First-principles data

- rock-salt GaN (space group Fm-3m): PBE+D3(BJ) mean atomic volume 9.5 Å^3/atom; vs measured: GaN (P63mc): volume 11.52 Å³/atom (diffraction)
- TiTaS2Se2, 2D sheet: SevenNet-0 (machine-learned potential) formation energy per atom -1.06 eV atom⁻¹
- ordered PtSe1.75Te0.25 (space group #8): DFT-LDA (remark: doubtful: it includes the strain energy of another functional's geometry) formation energy per atom -0.41 eV atom⁻¹
- VWN2 (space group P3m1): rSCAN net spin moment 0.20 μB/atom
- Cu6CTe (space group #187): DFT-LDA DOS within ~0.2 eV of EF 0.156 states/eV per atom
- MoMnAs2Cl2 (space group #8), +2.4% biaxial strain in the (001) plane: rev-vdW-DF2 net spin moment 0.29 μB/atom
- RuB2 (space group Pmmn), +2.4% biaxial strain in the (001) plane: MACE-MPA-0 (machine-learned potential) strain energy Es 15.27 meV/atom, mean in-plane stress (negative in compression) 10.56 GPa
- ordered CdSi0.5Ge0.5O3 (space group #146): GGA-PBE effective mass of electrons 0.22 mₑ
- InMgP2C2 (space group #25): PET-MAD-S 1.6 (machine-learned potential) lowest zone-centre optic mode frequency (negative when imaginary) -35.67 cm⁻¹
- elemental manganese (space group #229): MEAM (force field) Hill-averaged shear modulus GH 39.73 GPa, isotropic Young's modulus in the Voigt–Reuss–Hill (VRH) scheme 108.7 GPa, C11 153.6 GPa, C12 127.9 GPa, C44 80.75 GPa, Poisson's ratio (Hill) 0.367; vs measured: Mn (I-43m): shear modulus 80 GPa, Young's modulus 201 GPa (293 K), Poisson's ratio 0.24 (polycrystal, derived from measured elastic moduli)
- dititanium trioxide (space group #167), on the lattice of Fe2O3: optB86b-vdW (remark: doubtful) DOS within ~0.2 eV of EF 0.319 states/eV per atom
- CaBaOSe (space group #123), at 4.5 GPa: GLLB-SC effective mass of electrons 0.41 mₑ